First-principles data

| compound | symmetry | system | theory | result | experiment |
|---|---|---|---|---|---|
| HgK | P-1 | (0 0 1) slab | r2SCAN meta-GGA | surface energy per unit area 0.22 J m⁻² | - |
| Rh2Si2Sr | I4/mmm | - | r²SCAN, with independent particles | 365 nm k value of the film 2.51; n (film, λ = 365 nm) 2.13 | - |
| Mn2NaO12Pb2V3 | I-42d | - | r²SCAN+U | thermal-conductivity-weighted median phonon mean free path Λ50 at 300 K (Boltzmann transport, r2SCAN with Hubbard U) 27.5 nm; Γ_4ph/Γ_total of heat-carrying phonons at 300 K (r2SCAN+U, BTE) 16.1 % | - |
| Ni4O5Zn | I4/m | - | r²SCAN+U | rigidity modulus 101 GPa; elastic modulus 260 GPa | - |
| NaPb4Pd3Tl | P6/mmm | - | r2SCAN meta-GGA | crystallographic density Dx 10.03 g/cc; cohesion energy 3.18 eV atom⁻¹; electronic DOS g(EF) 0.377 per eV per atom | - |
| CsF6Fe | R-3 | wavelength: 193 | HSE06 with independent particles, at long wavelengths | zero-frequency refractive index n(0) from HSE06 bands in the IPA 1.70; long-wavelength birefringence in the independent-particle approximation with HSE06 bands 0.001 | - |
| Fe4RuSi5 | Pmma | (0 0 1) slab, spin polarisation off | DFT (PBEsol) | E_vac − EF 5.00 eV | - |
| CaDy3CrMn3B16 | Pm | - | r2SCAN meta-GGA | crystallographic density Dx 6.55 g/cc; energy relative to competing phases 8 meV per atom; electronic DOS g(EF) 0.22 per eV per atom | - |
| O3SnZr | R3m | - | r2SCAN meta-GGA | bulk modulus K 118 GPa | - |
| CeHfO6Sb | P312 | temperature: 300 | r2SCAN meta-GGA | four-phonon scattering rate of heat-carrying phonons normalized to their total rate at 300 K (Boltzmann equation, r2SCAN functional) 4.1 %; κ-weighted median phonon MFP (r2SCAN, BTE, 300 K) 42.0 nm | - |
| Pd3Ag2Au3 | I-4m2 | spin-orbit: if heavy | the bands' velocities (r²SCAN, with PBEsol's spin-orbit correction) | r2SCAN plasma frequency 4.86 eV | - |
| I2NbSe2 | C2/m | temperature: 600, bands: hse06, carriers: electrons, doping: 19 | AMSET without the carriers' screening of phonons (r²SCAN's bands fitted to HSE06's, with spin-orbit coupling) | S (AMSET, ne = 10¹⁹ cm⁻³, T = 600 K) -500 uV/K; peak n-type thermoelectric power factor S²σ at 600 K from AMSET 12.2 μW/(cm K²); peak n-type thermoelectric power factor S²σ at 600 K along the most favorable axis, from AMSET 27.3 μW/(cm K²); AMSET n-type PF_best/PF_worst at 600 K and the optimal doping for the best axis 11.8; peak n-type ZT at 600 K with an assumed lattice thermal conductivity 0.54 | - |
| AlAs4GaGeHg | I-4 | - | r2SCAN meta-GGA | magnetic moment per atom 0.00 μB/atom | - |
| BaBiCs3Te3Zr | P2_1/c | - | HSE06 hybrid DFT | calculated bandgap energy 1.86 eV | - |
| Ti6B2C3O2 | R-3m | - | r2SCAN meta-GGA | formation energy from the elements -1.62 eV atom⁻¹ | - |
| Al2O5Si | Pmmn | - | r2SCAN meta-GGA | cell volume per atom 9.2 Å3/atom | Al2O5Si (P-1): volume 9.19 Å³/atom (diffraction) |